Calculated properties

formula, symmetry, case, functional, remark, result, expt.
rhombohedral BiSbSe2Te, "R3m, No. 160", -, GW (G0W0 from PBE), -, calculated bandgap 0.57 eV, "BiSbSe2Te (alloy, R-3m): band gap 0.16 eV (300 K, onset of infrared transmittance)"
Li3Au, Fm-3m, -, PBE+SOC, -, density of electronic states g(E) within roughly 0.2 eV on either side of the Fermi level 0.298 states/eV per atom; Fermi-surface average of vF 7.294 10⁵ m/s, -
trigonal AlGa2N2P, "P3m1, No. 156", -, PBEsol, -, a 3.358 Å; unit-cell edge length c 16.79 Å; mass per unit volume 4.565 g cm⁻³; mean nearest-neighbour (NN) spacing 2.004 Å, -
cubic ZnSe, -, -, HSE06+SOC, -, calculated lowest direct band-gap energy E_dir 2.127 eV, "band gap 2.7 eV (zincblende, 298 K)"
trigonal Mg3STe2, "P3m1, No. 156", -, PET-OMAD-S+D3(BJ) (machine-learned potential), -, incompressibility 43 GPa, -
cubic Mg3CTe, "Pm-3m, No. 221", under biaxial strain of -1.2% in the (001) plane, PBEsol, -, lowest zone-centre optic mode frequency (negative when imaginary) 116.2 cm⁻¹, -
Nb12Pt2AgAl, P2/m, -, MACE-MPA-0 (machine-learned potential), -, mean atomic volume 17.7 Å³/atom, -
orthorhombic CaF2, "Pnma, No. 62", -, SevenNet-l3i5+D3(BJ) (machine-learned potential), -, formation energy from the elements -4.01 eV atom⁻¹, "CaF2 (Fm-3m): formation enthalpy -1215 kJ/mol, or -4.198 eV/atom (298.15 K)"
tetragonal AlYO3, "I4/mcm, No. 140", -, PBEsol, doubtful, orientationally averaged effective hole mass (harmonic average) 0.962 m_0, -
hexagonal ReTiS4, "P-6m2, No. 187", at the lattice parameters of TiReSe4, PBE, -, density of electronic states g(E) within roughly 0.2 eV on either side of the Fermi level 0.567 states/eV per atom; maximum local spin moment 0.068 μB, -
ZrTiSi2, Pmn21, "+1.6% biaxial strain in the (010) plane, other dimensions held", PBE, -, density of electronic states g(E) within roughly 0.2 eV on either side of the Fermi level 0.312 states/eV per atom; energy difference ΔE with respect to the unstrained lattice 8.463 meV/atom; ⟨σ∥⟩ (tension positive) 5.153 GPa, -
rhombohedral ordered Sn0.2Si0.8C, "R3m, No. 160", sheared by +1.5% between the [1-100] and [0001] axes, GFN1-xTB (tight binding), -, me* 0.67 m_0, -
monoclinic Zn5MgO6, "Cm, No. 8", -, PBE, -, formation energy from the elements -1.64 eV atom⁻¹, -
WMo3N4, C2/m, -2.4% biaxial strain in the (100) plane, PBEsol, -, density of electronic states g(E) within roughly 0.2 eV on either side of the Fermi level 0.468 states/eV per atom; energy difference ΔE with respect to the unstrained lattice 27.33 meV/atom; ⟨σ∥⟩ (tension positive) -18.74 GPa, -
trigonal Zn6HgPbS8, "P3m1, No. 156", -, PBEsol, -, formation energy from the elements -0.64 eV atom⁻¹, -
ZrPt7Si8, Pm, -, PBEsol, -, mean atomic volume 15.4 Å³/atom, -
trigonal In3NiPd, "P3m1, No. 156", +1.5% [11-20] uniaxial strain, PBEsol, -, avg. transverse strain εT -0.466 %, -
AgCuSnSe3, Cm, +1.5% uniaxial strain along [100], PBEsol, -, calculated bandgap 0.00 eV, -
monoclinic Fe3Ti5Li4O16, "Cm, No. 8", -, r2SCAN, -, maximum local spin moment 4.070 μB, -
orthorhombic NbBiO4, "Cmmm, No. 65", pressure: 16 GPa, r2SCAN, -, mean atomic volume 13.0 Å³/atom, NbBiO4 (P-1) at ambient pressure: volume 13.55 Å³/atom (diffraction)
monoclinic Co3LaB4O12, "C2, No. 5", -, PBE+U, -, magnetic moment 0.20 μB/atom, -
ZnCu2, I4/mmm, +1% biaxial strain in the (001) plane, PBE, -, mean atomic volume 12.7 Å³/atom, -
NbNO, I41md, at 8 GPa, PBE, -, mean atomic volume 12.8 Å³/atom, NbNO (P21/c) at ambient pressure: volume 10.65 Å³/atom (diffraction)
trigonal YLa5O9, "P3m1, No. 156", under biaxial strain of -1.5% in the (11-20) plane, PBE0@PBE, -, calculated bandgap 6.47 eV, -
tausonite (TiSrO3), -, under biaxial strain of -0.75% in the (111) plane, PBEsol, -, calculated bandgap 1.81 eV, "unstrained TiSrO3 (Pm-3m): band gap 3.2 eV (powder, photoelectrochemical photocurrent spectrum)"
SnGe, P63mc, -, r2SCAN, -, C44 28.57 GPa, -
trigonal ordered Si1.5Ge0.5C, "P3m1, No. 156", -, rev-vdW-DF2, -, formation energy from the elements 0.12 eV atom⁻¹, -
rhombohedral GeBiSbTe4, "R3m, No. 160", +0.8% [1-100] uniaxial strain, LDA, -, mean atomic volume 29.7 Å³/atom, -
monoclinic NbLuP2I2, "Pm, No. 6", under biaxial strain of +1.5% in the (100) plane, LDA, doubtful, orientationally averaged effective hole mass (harmonic average) 2.433 m_0, -
monoclinic Ta2PdS2Se4, "C2/m, No. 12", under biaxial strain of +1% in the (010) plane, PBE+D3(BJ), -, calculated bandgap 0.00 eV, -
monoclinic PtHfS2Te2, "Pm, No. 6", under biaxial strain of +2% in the (001) plane, r2SCAN+rVV10, -, calculated lowest direct band-gap energy E_dir 0.368 eV, -
HfZr3S8, Pmm2, -, HSE06@PBE, -, calculated bandgap 1.95 eV, -